With GGA-PBEsol, we obtain for ScN (P63mc) (at the lattice parameters of InN) a wavenumber of the lowest-lying optical phonon at the Brillouin zone centre (negative if imaginary) of 169.5 cm⁻¹.
Calculations on LiAgCuSe2 (C2/m) with SevenNet-0 (machine-learned potential) yield a wavenumber of the lowest-lying optical phonon at the Brillouin zone centre (negative if imaginary) of -36.47 cm⁻¹.
Calculations on orthorhombic SiS2 with r²SCAN+D4 yield a wavenumber of the lowest-lying optical phonon at the Brillouin zone centre (negative if imaginary) of 77.11 cm⁻¹, an average electronic part of the relative permittivity of 3.869 and a mean long-wavelength refractive index of 1.967.
With PET-OMAD-S (machine-learned potential), we obtain for GeSi2 (I-4m2) (+2% [001] uniaxial strain) a wavenumber of the lowest-lying optical phonon at the Brillouin zone centre (negative if imaginary) of 95.10 cm⁻¹.
With GGA-PBE, we obtain for ordered W0.5Mo0.5 (Cmmm) (ε_biax = +3% in the (010) plane) a wavenumber of the lowest-lying optical phonon at the Brillouin zone centre (negative if imaginary) of 110.1 cm⁻¹.
With GGA-PBEsol, we obtain for LaScSi (I4/mmm) a wavenumber of the lowest-lying optical phonon at the Brillouin zone centre (negative if imaginary) of 77.41 cm⁻¹.
Calculations on 2H-Si0.5Ge0.5 (+2.4% [11-20] uniaxial strain) with Tersoff (force field) yield a wavenumber of the lowest-lying optical phonon at the Brillouin zone centre (negative if imaginary) of 122.9 cm⁻¹.
When KMgF3 (Pm-3m) is measured, the electronic permittivity is 2.04 (cubic perovskite) and the refractive index is 1.404 (powder, at 589 nm, grain immersion). With r²SCAN, we obtain for parascandolaite (KMgF3) a wavenumber of the lowest-lying optical phonon at the Brillouin zone centre (negative if imaginary) of 158.8 cm⁻¹, an average electronic part of the relative permittivity of 2.026, a mean long-wavelength refractive index of 1.423 and a ne − no of 0.000.
Calculations on NbSiC2 (P63mc) with PET-MAD-S 1.6 (machine-learned potential) yield a wavenumber of the lowest-lying optical phonon at the Brillouin zone centre (negative if imaginary) of 93.59 cm⁻¹.
Calculations on LiBaBi (P-6m2) with GGA-PBEsol yield a wavenumber of the lowest-lying optical phonon at the Brillouin zone centre (negative if imaginary) of 61.77 cm⁻¹.
With MACE-MPA-0 (machine-learned potential), we obtain for H2InFeO4 (Pm) (remark: not the ground state) a wavenumber of the lowest-lying optical phonon at the Brillouin zone centre (negative if imaginary) of 119.3 cm⁻¹.
With PET-OMat-S (machine-learned potential), we obtain for tetragonal SrTiO3 (I4/mcm) (-1.5% biaxial strain in the (001) plane) a wavenumber of the lowest-lying optical phonon at the Brillouin zone centre (negative if imaginary) of -171.7 cm⁻¹.
Experiment gives SiO2 (phase not stated) an electronic permittivity of 2.37. Experiment gives SiO2 (quartz (amethyst), P3121) a size of the birefringence of 0.009 (single crystal). Experiment gives SiO2 (quartz) a refractive index of 1.544 (at 589 nm, single tabulated index). Calculations on SiO2 (I41/amd) with LDA yield a wavenumber of the lowest-lying optical phonon at the Brillouin zone centre (negative if imaginary) of 345.3 cm⁻¹, an average electronic part of the relative permittivity of 3.235, a mean long-wavelength refractive index of 1.799 and a ne − no of 0.019.
With PET-OMAD-S (machine-learned potential), we obtain for ZrWC (Ima2) a wavenumber of the lowest-lying optical phonon at the Brillouin zone centre (negative if imaginary) of 136.6 cm⁻¹.
With PET-OMat-S (machine-learned potential), we obtain for Ge3SSe2 (I4/mmm) a wavenumber of the lowest-lying optical phonon at the Brillouin zone centre (negative if imaginary) of -128.1 cm⁻¹.
Calculations on Sc2CuZnSi4 (P-4m2) with PET-OMAD-S (machine-learned potential) yield a wavenumber of the lowest-lying optical phonon at the Brillouin zone centre (negative if imaginary) of 112.5 cm⁻¹.
Calculations on ordered CuFeP0.5As0.5 (P4mm) with PET-OMat-S (machine-learned potential) yield a wavenumber of the lowest-lying optical phonon at the Brillouin zone centre (negative if imaginary) of 89.65 cm⁻¹.
With r²SCAN, we obtain for a sheet of SnS2 a wavenumber of the lowest-lying optical phonon at the Brillouin zone centre (negative if imaginary) of 198.6 cm⁻¹.
Calculations on a sheet of CuSe (on the lattice of FeSe) with LDA yield a wavenumber of the lowest-lying optical phonon at the Brillouin zone centre (negative if imaginary) of 116.3 cm⁻¹.
Calculations on Ir2Ag2AlAs (P4mm) with PET-MAD-S 1.6 (machine-learned potential) yield a wavenumber of the lowest-lying optical phonon at the Brillouin zone centre (negative if imaginary) of 52.24 cm⁻¹.
Calculations on ordered W0.5Mo0.5O3 (P4mm) (+1.6% [100] uniaxial strain) with GGA-PBE yield a wavenumber of the lowest-lying optical phonon at the Brillouin zone centre (negative if imaginary) of -383.6 cm⁻¹.
Calculations on ordered Sn0.5Si0.5O2 (Cmmm) (under 4 GPa) with GGA-PBE yield a wavenumber of the lowest-lying optical phonon at the Brillouin zone centre (negative if imaginary) of 132.1 cm⁻¹.
With GGA-PBEsol, we obtain for cubic perovskite PbMoO3 (Pm-3m) (at 2 GPa) a wavenumber of the lowest-lying optical phonon at the Brillouin zone centre (negative if imaginary) of 52.15 cm⁻¹.
Calculations on RuCuAl2 (P4/mmm) with GGA-PBE yield a wavenumber of the lowest-lying optical phonon at the Brillouin zone centre (negative if imaginary) of 135.6 cm⁻¹.
Calculations on ordered Al0.5In0.5N (Cm) (ε_biax = -0.75% in the (001) plane) with GGA-PBEsol yield a wavenumber of the lowest-lying optical phonon at the Brillouin zone centre (negative if imaginary) of 91.20 cm⁻¹.
Calculations on IrPt2NiSi4 (Pm) with MACE-MPA-0 (machine-learned potential) yield a wavenumber of the lowest-lying optical phonon at the Brillouin zone centre (negative if imaginary) of 60.05 cm⁻¹.
Calculations on BiAlPAs (P3m1) with MACE-MPA-0 (machine-learned potential) yield a wavenumber of the lowest-lying optical phonon at the Brillouin zone centre (negative if imaginary) of 18.28 cm⁻¹.
Calculations on MnWC2 (Amm2) with PET-OMat-S (machine-learned potential) yield a wavenumber of the lowest-lying optical phonon at the Brillouin zone centre (negative if imaginary) of -80.56 cm⁻¹.
Calculations on LuCrO3 (Pnma) (under 9 GPa) with PET-OMat-S+D3(BJ) (machine-learned potential) (remark: not the ground state) yield a wavenumber of the lowest-lying optical phonon at the Brillouin zone centre (negative if imaginary) of 82.14 cm⁻¹.
With SevenNet-l3i5 (machine-learned potential), we obtain for InCuSn2 (Pmma) a wavenumber of the lowest-lying optical phonon at the Brillouin zone centre (negative if imaginary) of -32.58 cm⁻¹.
Calculations on KLaTi2O6 (Amm2) with r²SCAN yield a wavenumber of the lowest-lying optical phonon at the Brillouin zone centre (negative if imaginary) of 32.95 cm⁻¹, an average electronic part of the relative permittivity of 5.772 and a mean long-wavelength refractive index of 2.402.
With MACE-MPA-0+D3(BJ) (machine-learned potential), we obtain for Cu2O (Pn-3m) (+3% [111] uniaxial strain) a wavenumber of the lowest-lying optical phonon at the Brillouin zone centre (negative if imaginary) of 49.18 cm⁻¹.